Calculated properties

crystal & space group & system & theory & result & measured \\
\hline
tetragonal ordered Sc$_{0.8}$Ga$_{0.2}$N & No. 87 & - & MACE-MPA-0 (machine-learned potential) & K$_0$ 196 GPa & - \\
orthorhombic ordered Si$_{0.5}$Ge$_{0.5}$ & No. 51 & +1% biaxial strain in the (010) plane & DFT-LDA & average volume per atom 20.9 A^3/atom & - \\
delafossite CuTaN2 & R-3m & +1.6% biaxial strain in the (10-10) plane & r2SCAN meta-GGA & calculated E$_g$^dir 0.946 eV & - \\
LaTaO4 & P-4m2 & - & DFT (PBEsol) & average volume per atom 12.3 A^3/atom & LaTaO4 (Cmc21): volume 13.61 Å³/atom (diffraction) \\
cubic perovskite BaZrO$_3$ & - & +2% biaxial strain in the (110) plane & DFT (PBE) & strain energy per atom 10.71 meV per atom; half-trace of the in-plane stress tensor (compression negative) 5.443 GPa & - \\
orthorhombic CaMnNiO$_4$ (calcium manganese nickel oxide) & No. 59 & - & PBE+U & a-axis length 5.838 Å; length of lattice vector b 11.05 Å; c-axis length 5.179 Å & - \\
LiFePO4 & Pnma & +0.5% biaxial strain in the (001) plane & LAK & magnetic moment 0.57 μB per atom & unstrained LiFePO4 (orthorhombic olivine, Pnma): saturation moment per atom 0.6286 μB (single crystal, in a saturating field, 5 K, pulsed-field magnetization) \\
orthorhombic NbTi$_3$Si$_8$ (niobium titanium silicide) & No. 25 & -2% uniaxial strain along [100] & PET-OMat-S (machine-learned potential) & average volume per atom 14.4 A^3/atom & - \\
orthorhombic Sn$_4$Ge$_2$HfSiO$_{16}$ & No. 69 & - & r2SCAN meta-GGA & average volume per atom 10.9 A^3/atom & - \\
hexagonal CdTe & - & - & revPBE & G$_{Hill}$ 12.63 GPa; Hill-averaged Young's modulus 33.44 GPa; elastic stiffness coefficient c$_{11}$ 49.84 GPa; elastic stiffness coefficient c$_{12}$ 25.45 GPa; elastic stiffness coefficient c$_{13}$ 19.49 GPa & CdTe (F-43m): shear modulus 14.2 GPa, Young's modulus 37.3 GPa \\
monoclinic SiGe$_2$N$_4$ & No. 11 & - & DFT (PBE) & conduction-band effective mass 0.33 m_0 & - \\
Hf3Si3N8 & C2 & - & DFT (PBE) & conduction-band effective mass 0.63 m_0 & - \\